| Formula | Space group | Case | Functional | Remark | Result | lab value |
|---|---|---|---|---|---|---|
| BaSrZr2O6 | P4/mmm | - | HSE06 | - | theoretical E$_{g}$^dir 5.151 eV | - |
| lithium gallium iron sulfide (Li$_{3}$Ga$_{2}$FeS$_{6}$) | - | nanosheet | PBE | not the ground state | maximum local spin moment 3.416 μB | - |
| MgSc$_{2}$GeO$_{6}$ | P2$_{1}$/c, monoclinic | at p = 10 GPa | PBEsol | without LO-TO splitting | top zone-centre optical mode 727 1/cm | - |
| Ge2SbScTe5 | P3m1 | +2% uniaxial strain along [1-100], other dimensions held | rev-vdW-DF2 | - | theoretical E$_{gap}$ 0.4 eV | - |
| CdAl$_{2}$Se$_{2}$Te$_{2}$ | C2, monoclinic | biaxial ε$_{∥}$ = -1.5%, (001) plane | PW91 | - | directionally averaged hole effective mass (harmonic mean) 0.312 m_0 | - |
| trigonal Se | P3221 | -0.8% uniaxial strain along [11-20] | optB88-vdW | - | theoretical E$_{g}$^dir 0.516 eV | unstrained Se (P3221): smallest direct gap 1.95 eV (at an unstated temperature) |
| magnesium cadmium zinc selenide (MgCd$_{2}$Zn$_{2}$Se$_{5}$) | C2/m, monoclinic | - | MACE-MPA-0 (machine-learned potential) | - | mean atomic volume 21 Å^3/atom | - |
| BTaC2 | P63mc | - | PET-OMat-S (machine-learned potential) | - | mean atomic volume 11 Å^3/atom | - |
| Pd-Cu-Al compound PdCuAl$_{4}$ | P4/mmm, tetragonal | - | PET-OMat-S (machine-learned potential) | without LO-TO splitting | top zone-centre optical mode 335 1/cm | - |
| thallium copper nickel oxide (TlCuNiO$_{2}$) | Pnma, orthorhombic | - | r2SCAN | - | maximum local spin moment 1.130 μB | - |
| GaAl2BP4 | Pm | -1% biaxial strain in the (001) plane | GFN1-xTB (tight binding) | - | mean atomic volume 19 Å^3/atom | - |
| MnFe2CoNi8 | P4/mmm | - | MEAM (force field) | - | lowest Γ-point phonon frequency excluding acoustic modes (imaginary reported as negative) 101.9 1/cm | - |
| CsO$_{3}$Cl | Pnma, orthorhombic | (001) biaxial strain, ε$_{∥}$ = +3.6%, ε$_{⊥}$ = 0 | r2SCAN | - | mean NN distance 1.828 angstrom; shortest Cs–neighbor distance in the first coordination shell 3.180 angstrom; longest center-to-vertex distance in the Cs coordination polyhedron 3.445 angstrom | - |
| TeSiO$_{4}$ | Cmmm, orthorhombic | - | SevenNet-l3i5 (machine-learned potential) | without LO-TO splitting | top zone-centre optical mode 746 1/cm | - |
| Ru-Co-Ni compound RuCoNi | C2/m, monoclinic | +1.5% axial strain in the [010] direction | r2SCAN | - | mean atomic volume 12 Å^3/atom | - |
| Fe-Co-Ni compound Fe$_{8}$Co$_{7}$Ni | P4/mmm, tetragonal | biaxial ε$_{∥}$ = +0.5%, (001) plane | PBE | - | DOS near E$_{F}$ (about ±0.4 eV) 0.803 states/eV per atom; near-E$_{F}$ spin polarization -60.46 %; maximum local spin moment 2.826 μB; energy difference ΔE with respect to the unstrained lattice 0.349 meV atom⁻¹; mean in-plane stress (negative in compression) 1.089 GPa | - |